First-principles data

Task: estimate the PBE result for MnVN2 [No. 166].
Answer: density of electronic states g(E) within roughly 0.2 eV on either side of the Fermi level 0.703 states/eV per atom, mean Fermi speed 3.527 10⁵ m/s, degree of spin polarisation around EF 9.74 % and largest local spin magnetic moment μ_spin 2.637 Bohr magnetons

Q: What does PBEsol give for an atomically thin sheet of CoTiO2Br2 (uniaxial ΔL/L0 = -1% along the in-plane direction orthogonal to a shortest lattice vector)?
A: The magnetization M is 0.50 μB per atom.

Q: What does PET-OMat-S (machine-learned potential) give for TiMoN2 [No. 194]?
A: The GH is 204.2 GPa, the Young's modulus E in the Hill approximation is 500.6 GPa, the elastic constant C11 is 519.8 GPa, the elastic constant C12 is 154.6 GPa, the elastic constant C13 is 177.3 GPa and the elastic constant C33 is 716.5 GPa.

Q: What does PBE+D3(BJ) give for orthorhombic silicon(IV) sulfide (uniaxially strained by -2.25% along [010])?
A: The maximum distance from Si to its first-shell neighbors is 2.140 Å and the average lateral strain is 0.917 %.

Q: What does rigid-ion Morse (force field) give for BaAl2ZrO6 [No. 155] (remark: without LO-TO splitting)?
A: The ω_max(Γ) is 866 cm⁻¹.

Q: What does MACE-MPA-0 (machine-learned potential) give for AuPb2Sn2 [No. 37] (+2% (001) biaxial strain)?
A: The E(ε) − E(0) is 3.376 meV per atom and the average in-plane stress (tensile positive) is 0.942 GPa.

Task: estimate the PBE+D3(BJ) result for WReS3Se [P3m1].
Answer: ρ 8.370 g/cc, nearest-neighbor distance averaged over all atoms 2.421 Å, lattice parameter a 3.220 Å, cell parameter along the c axis 12.05 Å and ⟨dNN⟩ (W site, 6-fold coordination) 2.474 Å

Q: What does r²SCAN give for dipotassium hexachlorotungstate [No. 225]?
A: The density of electronic states g(E) within roughly 0.2 eV on either side of the Fermi level is 1.150 states/eV per atom.

Q: What does MACE-MPA-0 (machine-learned potential) give for PbSnCl4 [No. 166] (-1.2% (11-20) biaxial strain)?
A: The E(ε) − E(0) is 1.194 meV per atom and the average in-plane stress (tensile positive) is -0.564 GPa.

Task: estimate the PBEsol+D3(BJ) result for Se [P3121] (-3% biaxial strain in the (0001) plane).
Answer: E(ε) − E(0) 8.530 meV per atom and average in-plane stress (tensile positive) -1.919 GPa

Task: estimate the SevenNet-0 (machine-learned potential) result for Hf3V2N5 [R-3m] (+2% biaxial strain in the (0001) plane).
Answer: E(ε) − E(0) 7.496 meV per atom and average in-plane stress (tensile positive) 5.952 GPa

Q: What does PW91 give for Be4AgZn [No. 216]?
A: The cell volume per atom is 10.5 Å³/atom.

Q: What does LDA give for w-BN [P63mc] (at 4 GPa) (remark: without LO-TO splitting)?
A: The ω_max(Γ) is 1140 cm⁻¹.
Experimentally, BN (hexagonal, AA' stacking, P63/mmc) at ambient pressure has a highest zone-centre phonon of 1366 cm⁻¹ (Raman spectroscopy).

Task: estimate the PBEsol result for CoAgSi2 [No. 31] (under 1.5 GPa pressure).
Answer: maximum distance from Ag to its first-shell neighbors 3.071 Å and volume change -1.183 %

Task: estimate the PET-OMAD-S (machine-learned potential) result for GaAl2As2Bi [P3m1] (on the lattice of GaAl2As2Sb).
Answer: GH 25.86 GPa, Young's modulus E in the Hill approximation 68.05 GPa, elastic constant C11 95.91 GPa, elastic constant C12 43.79 GPa, elastic constant C13 39.42 GPa and elastic constant C33 119.5 GPa

Task: estimate the GLLB-SC result for GaAl2BN4 [No. 156] (under 3 GPa pressure).
Answer: calculated lowest direct band-gap energy E_dir 5.415 eV

Task: estimate the PBEsol result for an atomically thin sheet of GaSbSe3.
Answer: nearest-neighbor distance averaged over all atoms 2.638 Å, out-of-plane distance between the outermost atoms 6.595 Å, lattice parameter a 3.795 Å, b lattice parameter 6.725 Å and ⟨dNN⟩ (Ga site, 6-fold coordination) 2.687 Å

Task: estimate the PBEsol result for Ni2GaSb [No. 31] (uniaxially strained by -1.2% along [001]).
Answer: cell volume per atom 14.7 Å³/atom

Q: What does SevenNet-0+D3(BJ) (machine-learned potential) give for WSeTe [No. 164] (remark: without LO-TO splitting)?
A: The ω_max(Γ) is 240 cm⁻¹.

Task: estimate the PBE result for PbMn5SeTe5 [No. 156].
Answer: calculated band gap 0.00 eV

Task: estimate the r²SCAN result for HfTiO4 [I-4m2] (at 2.5 GPa).
Answer: calculated lowest direct band-gap energy E_dir 2.994 eV

Q: What does PBE give for Re11MnC4 [Amm2]?
A: The magnetization M is 0.00 μB per atom.

Task: estimate the PBEsol result for Zn2SeTe [R3m] (-1% uniaxial strain along [0001]).
Answer: lowest zone-center optical phonon frequency (negative if imaginary) 44.20 cm⁻¹

Task: estimate the PBE result for AlVO3 [No. 161] (remark: doubtful: it includes the strain energy of another functional's geometry).
Answer: formation energy from the elements -2.53 eV per atom